Calculated properties

| crystal | theory | E_form [eV atom⁻¹] | expt. |
|---|---|---|---|
| MoAlB MAB phase | DFT (r2SCAN) | -0.48 | formation enthalpy = -132 kJ/mol, or -0.456 eV/atom (layered orthorhombic MoAlB, ceramic, 298 K, thermal analysis and calorimetry with literature data for MoB and Al) |